{"formula": "rhombohedral NaRhSe2", "sg": "R-3m", "xc": "PBEsol", "remark": "without LO-TO splitting", "highest zone-center phonon frequency [cm-1]": 240}
{"formula": "orthorhombic Ga3AlN2P2", "sg": "Amm2", "case": "Ge incorporated on the Ga sublattice (site 1 of 2), sublattice concentration 1/18", "xc": "HSE06", "substitution energy [eV]": 1.2}
{"formula": "rhombohedral Al7As3Sb4", "sg": "R3m", "case": "neutral Sb on the As site (site 3 of 3), 42 atoms per supercell", "xc": "r2SCAN", "mean outward shift of the defect site's first shell of neighbours [Å]": 0.141, "largest shift of a host atom [Å]": 0.174}
{"formula": "monoclinic Ba2Cu4Zn5", "sg": "C2/m", "case": "(0 0 1) surface plane, 12.4-Å-thick slab", "xc": "HSE06", "calculated band gap [eV]": 0.0}
{"formula": "orthorhombic WReSSe3", "sg": "Pmn21", "xc": "HSE03+SOC", "density of states within about 0.4 eV of the Fermi level [states/eV per atom]": 0.384}
{"formula": "CdZn4Se4Te", "sg": "Imm2", "xc": "PBEsol", "calculated smallest direct gap [eV]": 0.657}
{"formula": "orthorhombic LaGaO3", "sg": "Pnma", "case": "Al substituting for Ga, 12.5% Al", "observed": "undoped LaGaO3 (Pnma): band gap 4.4 eV", "xc": "HSE06", "calculated widest gap near the Fermi level [eV]": 5.653, "calculated gap between filled and empty levels [eV]": 5.653}
{"formula": "triclinic SrSiO3", "sg": "P-1", "case": "Se incorporated on the O sublattice (site 7 of 9), sublattice concentration 1/18", "xc": "r2SCAN", "lattice constant a [Å]": 7.304, "lattice constant b [Å]": 7.257, "lattice constant c [Å]": 10.02, "mean distance from the doped site to its nearest neighbour [Å]": 2.150, "change in volume per atom [%]": 8.565}
{"formula": "TiMnIrZn", "sg": "F-43m", "case": "(110) surface, 6.3 Å film", "xc": "r2SCAN", "remark": "doubtful", "surface energy [J/m2]": 1.9}
{"formula": "monoclinic CrAs2", "sg": "C2/m", "case": "(1 0 0) surface plane, 11.5-Å-thick slab", "xc": "PBEsol+DMFT", "largest lasting moment of a d shell in the paramagnet [μB]": 1.798, "largest instantaneous moment of a d shell [μB]": 2.588}
{"formula": "trigonal Ge3N4", "sg": "P31c", "xc": "B3PW91", "calculated widest gap near the Fermi level [eV]": 4.121, "calculated gap between filled and empty levels [eV]": 4.121}
{"formula": "LaBi2O4I", "sg": "P4/mmm", "case": "Sn substituting for Bi, 1 in 8", "xc": "HSE06", "calculated gap between filled and empty levels [eV]": 0.000}
{"formula": "orthorhombic ZrPdSn", "sg": "Pnma", "case": "(0 1 0) surface plane, 9.0-Å-thick slab", "xc": "PBEsol", "work function [eV]": 4.4}
{"formula": "MgCdSn4O6", "sg": "Cm", "case": "neutral O vacancy (next to 1 Mg and 3 Sn), 36-atom cell", "xc": "LDA", "remark": "doubtful", "calculated widest gap near the Fermi level [eV]": 0.608}
{"formula": "monoclinic AgCdInSe3", "sg": "Cm", "case": "(0 1 0) surface plane, 8.5-Å-thick slab", "xc": "HSE06", "ionization energy [eV]": 6.1}
{"formula": "BaTeS3", "sg": "Pnma", "case": "(001) surface, 22.0 Å film", "xc": "r2SCAN", "ionization energy [eV]": 5.1}
{"formula": "tetragonal HfZr4N5", "sg": "I4/mmm", "xc": "LAK", "density of states within about 0.4 eV of the Fermi level [states/eV per atom]": 0.311}
{"formula": "half-Heusler LiZnAs", "sg": "F-43m", "case": "(1 1 0) surface plane, 16.6-Å-thick slab", "observed": "bulk LiZnAs (F-43m): band gap 1.5 eV (direct)", "xc": "r2SCAN+D3(BJ)", "calculated band gap [eV]": 1.3}
{"formula": "trigonal Sr2LaTe3", "sg": "P-3m1", "case": "(11-20) surface plane, 9.2-Å-thick slab", "xc": "r2SCAN", "mean distance to the nearest neighbour [Å]": 3.212, "distance between the film's outermost nuclei [Å]": 7.345, "shortest distance between two atoms [Å]": 3.117}
{"formula": "tetragonal YGaAl6N8", "sg": "P-42m", "case": "neutral Ga on the Al site (site 1 of 3), relative to the pure elements, supercell of 32 atoms", "xc": "r2SCAN", "formation energy [eV]": 1.9}
{"formula": "tetragonal Nb8Ru", "sg": "I4/mmm", "xc": "PBEsol", "volume [Å³/atom]": 17}
{"formula": "orthorhombic Sr2Ga3", "sg": "Cmcm", "xc": "SG4", "density of states within about 0.4 eV of the Fermi level [states/eV per atom]": 0.600}
{"formula": "Ca4H7F", "sg": "P-43m", "xc": "PBEsol", "Poisson's ratio (Hill average)": 0.225, "longitudinal speed of sound in a polycrystal [km/s]": 6.953, "transverse speed of sound in a polycrystal [km/s]": 4.143, "elastic Debye temperature [K]": 581.1}
{"formula": "tetragonal Sc2N", "sg": "I41/amd", "case": "(0 0 1) surface plane, 4.7-Å-thick slab", "xc": "r2SCAN", "work function [eV]": 2.7}